Crystal & Space group & System & Method & Remark & Result & lab value \\
\hline
monoclinic Cd2SnSiN4 & Pc, monoclinic & - & DFT-PBE & - & V/N 14.0 A^3/atom & - \\
trigonal In2SeS & P-3m1, trigonal & -1.5% isotropic strain within the (0001) plane & PET-OMAD-S+D3(BJ) (machine-learned potential) & - & V/N 25.5 A^3/atom & - \\
hexagonal PdSn & P6_3/mmc, hexagonal & - & DFT-r2SCAN & - & V/N 20.2 A^3/atom & PdSn (Pnma): volume 18.74 Å³/atom (diffraction) \\
WC-type VN & - & under uniaxial strain of +1% in the [1-100] direction & SevenNet-l3i5 (machine-learned potential) & - & frequency of the lowest Γ-point optical mode (negative values denote imaginary frequencies) 449.9 1/cm & - \\
Pd2InAl3 & Fmm2 & - & vdW-DF & - & mean density of states in a window of roughly ±0.2 eV centred on E_F 0.420 states/eV per atom & - \\
trigonal Sn2PbSeTe2 & P3m1, trigonal & - & DFT (LDA) & - & compression modulus 48 GPa & - \\
orthorhombic Ni4AuCuSn2 & Amm2, orthorhombic & - & DFT (LDA) & doubtful: it relaxed to a cell whose proportions differ from the given one's by over 8% & ΔE_f -0.09 eV/atom & - \\
orthorhombic BaSrRu2O6 & Imm2, orthorhombic & at 20 gigapascals & rev-vdW-DF2 & - & mean density of states in a window of roughly ±0.2 eV centred on E_F 0.658 states/eV per atom; electron spin polarization in an energy window around E_F 5.92 %; maximum local spin moment 0.797 μB & - \\
tetragonal Y3Ti3Al2C2 & P4mm, tetragonal & +4.5% equibiaxial strain in (100), other strain components zero & DFT-PBE & - & mean nearest-neighbour distance 2.403 Å; shortest Y–neighbor distance in the first coordination shell 2.289 Å; maximum first-shell bond length around yttrium 2.376 Å & - \\
trigonal Se & P3_221, trigonal & - & PBE+D3(BJ) & - & G_H 20.98 GPa; Young's modulus (Voigt–Reuss–Hill average) 50.64 GPa; elastic stiffness c11 39.08 GPa; elastic stiffness c12 9.36 GPa; elastic stiffness c13 26.10 GPa & shear modulus 9 GPa, Young's modulus 23.4 GPa (trigonal, isotropic value calculated from elastic data), C11 18.6 GPa (trigonal, single crystal, 298 K), C12 7.3 GPa (trigonal, single crystal, 298 K), C13 26.2 GPa (hexagonal, single crystal, 300 K) \\
tetragonal In2PAs & P-4m2, tetragonal & +1% isotropic strain within the (110) plane & DFT-PBE & without LO-TO splitting & highest optical phonon frequency at Γ 276 1/cm & - \\
tetragonal SnGeO2 & P4/nmm, tetragonal & under uniaxial strain of +1% in the [110] direction & optB88-vdW & - & V/N 17.3 A^3/atom & - \\
CsCl-type YCu & - & - & DFT-PBEsol & - & V/N 20.1 A^3/atom & - \\
ilmenite-type MnSnO3 & R-3 & - & DFT-PBEsol & - & ΔE_f -1.58 eV/atom & - \\
trigonal TiSnS4 & P-3m1, trigonal & +1.6% isotropic strain within the (0001) plane & GW (G0W0@PBE) & - & calculated minimum direct band gap 1.437 eV & - \\
Ga4Te3Se & P3m1 & +2.25% biaxial strain in the (0001) plane, other dimensions held & HSE06@PBE & doubtful: the step to a band edge, which was taken from another method's bands, may not hold here & calculated minimum direct band gap 0.281 eV & - \\
CoPdSi2 & P21 & +2% biaxial strain in the (001) plane, other dimensions held & DFT-PBEsol & - & mean nearest-neighbour distance 2.396 Å; shortest Co–neighbor distance in the first coordination shell 2.365 Å; maximum first-shell bond length around cobalt 2.922 Å & - \\
monoclinic LiCoF4 & P2_1/c, monoclinic & under uniaxial strain of -1% in the [100] direction & DFT-r2SCAN & not the ground state & maximum local spin moment 3.053 μB; E_strained − E_unstrained 0.197 meV atom⁻¹; uniaxial tensile stress (negative in compression) -0.650 GPa & LiCoF4 (P21/c): ordered moment 3.62 μB (for Co, at 2 K, by neutron diffraction, on a powder) \\
orthorhombic Hf3Zr4In & Pmm2, orthorhombic & - & DFT-PBE & - & crystallographic density D_x 9.225 g/cc; mean nearest-neighbour distance 3.136 Å; a-axis lattice constant 3.202 Å; lattice parameter b 10.26 Å; unit-cell edge length c 5.562 Å; average nearest-neighbor distance at the 12-coordinate In site 3.197 Å & - \\
monoclinic Ge2SiC & Cm, monoclinic & under uniaxial strain of +4.5% in the [001] direction & GFN1-xTB (tight binding) & - & calculated E_g 0.00 eV & - \\
orthorhombic WMoPtSi3 & Amm2, orthorhombic & - & DFT-PBEsol & - & V/N 14.1 A^3/atom & - \\
InTeI & - & 2D sheet, uniaxial ε = +0.75% along the shortest lattice translation & DFT-PBE & - & E_vac − E_CBM 4.24 eV & - \\
Ge2PBr & - & 2D sheet, -2% equibiaxial in-plane strain & DFT-PBEsol & without LO-TO splitting & highest optical phonon frequency at Γ 376 1/cm & - \\
monoclinic Ta5Pt3Si8 & Pm, monoclinic & - & PET-OMAD-S (machine-learned potential) & - & ΔE_f -0.46 eV/atom & - \\
ZrTi3S4Se4 & P3m1 & - & rev-vdW-DF2 & - & V/N 21.4 A^3/atom & - \\
tetragonal Zr2HF & P-4m2, tetragonal & at 6 gigapascals & DFT (LDA) & - & mean density of states in a window of roughly ±0.2 eV centred on E_F 0.428 states/eV per atom & - \\
monoclinic NiPS3 & C2/m, monoclinic & under uniaxial strain of +2.4% in the [010] direction & PBE+D3(BJ) & not the ground state & maximum first-shell bond length around sulfur 2.056 Å; average lateral strain -0.529 % & - \\
MoS2 & - & sheet, +3% uniaxial strain along a shortest lattice vector, other dimensions held & DFT-HSE06 & - & calculated minimum direct band gap 2.101 eV & - \\
Al4SbPAs2 & Pm & -2% biaxial strain in the (001) plane & PET-OMat-S (machine-learned potential) & - & frequency of the lowest Γ-point optical mode (negative values denote imaginary frequencies) 48.64 1/cm & - \\
tetragonal ZrO2 & - & +3% isotropic strain within the (001) plane & PBE0@PBE & - & calculated minimum direct band gap 6.301 eV & ZrO2 (tetragonal, P42/nmc): smallest direct gap 5.87 eV (film, nanostructure, 5 nm layers in Al2O3 nanolaminate, Al2O3 absorption subtracted, optical transmission and reflection) \\
Pb2BiNbO6 & Pmm2 & - & DFT-PBEsol & - & crystallographic density D_x 8.069 g/cc; mean nearest-neighbour distance 2.078 Å; a-axis lattice constant 3.904 Å; lattice parameter b 7.921 Å; unit-cell edge length c 5.405 Å; mean first-shell distance at the Bi site 2.220 Å & - \\
orthorhombic Cs2V2Bi2O7 & Imm2, orthorhombic & - & PBE+U & - & ΔE_f -1.94 eV/atom & - \\